| crystal | space group | case | theory | remark | result | experimental value |
|---|---|---|---|---|---|---|
| CaZr$_{2}$TeO$_{8}$ | Cmmm | - | HSE06+BSE | - | E$_{B}$ of the lowest-lying direct exciton 0.747 eV; refractive index at λ = 589 nm from the Bethe–Salpeter equation 2.052 | - |
| cubic ZnCu4Er | F-43m | - | OFR2 | - | volume per atom 14 A^3/atom | - |
| YAuNiGe2 | I-4m2 | on the lattice of YCuNiGe2 | OFR2 | - | N(E) within ~0.2 eV of E$_{F}$ 0.377 states/eV per atom | - |
| Al2NP | P3m1 | at 7.5 GPa | HSE | - | calculated min. direct gap 0.346 eV | - |
| AgCuCdSiSe$_{4}$ | I$\bar{4}$ | - | r²SCAN | - | lowest optical phonon frequency at Γ (imaginary shown as negative) 34.93 cm-1 | - |
| Na2Li4AcScP4 | C2/m | - | HSE | - | avg. distance from Ac to its 6 NNs 3.053 angstrom; avg. distance from Sc to its 6 NNs 2.919 angstrom | - |
| Sn$_{3}$InN | Pm$\bar{3}$m | - | MACE-MPA-0 (machine-learned potential) | - | volume per atom 24 A^3/atom | - |
| ZrPbO4 | I-4m2 | - | SCAN0 | - | calculated min. direct gap 4.208 eV | - |
| InCl$_{3}$ | C2/m | - | HSE06+D3 | - | calculated E$_{gap}$ 5.1 eV | - |
| HfZr$_{2}$Cu | P4/mmm | biaxially strained by +1.6% in the (001) plane, cell otherwise fixed | r²SCAN | - | mean NN distance 2.955 angstrom; d$_{min}$(Cu–first shell) 2.883 angstrom; first-shell Cu bond distance (max.) 3.222 angstrom | - |
| NbV2In3 | C2/m | - | GGA-PBEsol | - | volume per atom 18 A^3/atom | - |
| Al$_{2}$In$_{2}$PAsSb$_{2}$ | Cm | -1.5% axial strain in the [100] direction | HSE | - | volume per atom 28 A^3/atom | - |
| Ag4IrCu | I422 | - | LDA | - | volume per atom 16 A^3/atom | - |
| Sn$_{2}$Si$_{3}$ | R3m | - | GGA-PBEsol | - | formation enthalpy 0.1 eV per atom | - |
| Y2Ge2O7 | C2/m | - | evGW0@r2SCAN | - | calculated E$_{gap}$ 6.8 eV | - |
| Rb$_{2}$CdF$_{2}$I$_{2}$ | I4/mmm | biaxially strained by -1.5% in the (001) plane, cell otherwise fixed | r²SCAN | - | ε(0) 7 | - |
| FeNiO$_{3}$ | R$\bar{3}$ | - | r²SCAN | without LO-TO splitting | ω$_{max}$(Γ) 606 cm-1 | - |
| V$_{4}$GePN$_{2}$ | P$\bar{6}$m2 | - | r²SCAN | - | N(E) within ~0.2 eV of E$_{F}$ 0.670 states/eV per atom | - |
| ceria (CeO2) | Fm-3m | +0.75% uniaxial strain along [001] | M05 | - | calculated E$_{gap}$ 4.4 eV | unstrained CeO2 (fluorite, Fm-3m): band gap 3.2 eV (single crystal, UV-visible absorption) |
| Ag$_{3}$As | Pmmn | - | r2SCAN-L | - | formation enthalpy 0.1 eV per atom | - |
| Ta$_{2}$Nb$_{2}$Au | C2/m | - | r²SCAN | - | N(E) within ~0.4 eV of E$_{F}$ 0.866 states/eV per atom; maximum zone-centre vibrational frequency of the computational cell 222.1 cm-1; energy relative to the composition-weighted average of Ta$_{4}$Au and Nb$_{4}$Au in their I4/m forms -0.595 meV/atom | - |
| HfAuCu$_{4}$ | F$\bar{4}$3m | biaxially strained by +2% in the (001) plane, cell otherwise fixed | PET-OMat-S (machine-learned potential) | - | strain energy 10.42 meV/atom; average in-plane normal stress (+ tensile, − compressive) 5.723 GPa | - |
| Ga$_{3}$NPBi | P1 | - | PET-OMat-S (machine-learned potential) | - | maximum zone-centre vibrational frequency of the computational cell 510.0 cm-1 | - |
| Sr$_{3}$NF$_{3}$ | Pm$\bar{3}$m | - | PET-MAD-S 1.6 (machine-learned potential) | - | volume per atom 20 A^3/atom | - |
| Zn$_{3}$Ge$_{5}$ | R$\bar{3}$m | - | GGA-PBEsol | - | volume per atom 18 A^3/atom | - |
| CsRbCd$_{2}$P$_{2}$ | P4mm | ε$_{biax}$ = +1.6% in the (001) plane | r²SCAN | without LO-TO splitting | ω$_{max}$(Γ) 235 cm-1 | - |
| HfTi$_{5}$N$_{6}$ | P$\bar{6}$m2 | - | PET-MAD-S 1.6 (machine-learned potential) | - | C$_{44}$ 147.1 GPa; Poisson's ratio (Voigt–Reuss–Hill average) 0.204; longitudinal wave speed c$_{L}$ in a polycrystal 8.446 km/s; aggregate shear-wave velocity V$_{S}$ 5.148 km/s; Debye temperature from elastic wave velocities 790.4 K | - |
| CoGeN$_{2}$ | P6$_{3}$/mmc | - | HSE | - | calculated E$_{gap}$ 0.0 eV | - |
| RbMgCsF$_{4}$ | I4mm | - | r²SCAN | without LO-TO splitting | ω$_{max}$(Γ) 449 cm-1 | - |
| Ca$_{2}$Cu$_{2}$BiAs | P$\bar{6}$m2 | - | GGA-PBEsol | without LO-TO splitting | ω$_{max}$(Γ) 224 cm-1 | - |
| Sn$_{4}$Se$_{5}$S$_{3}$ | Cm | - | rev-vdW-DF2 | doubtful: the gap is so narrow that the bands may be inverted | reciprocal of the direction-averaged inverse hole effective mass 0.620 m₀ | - |
| ZnIn$_{4}$N$_{4}$S | R3m | ε$_{biax}$ = -2% in the (0001) plane | GGA-PBEsol | - | volume per atom 16 A^3/atom | - |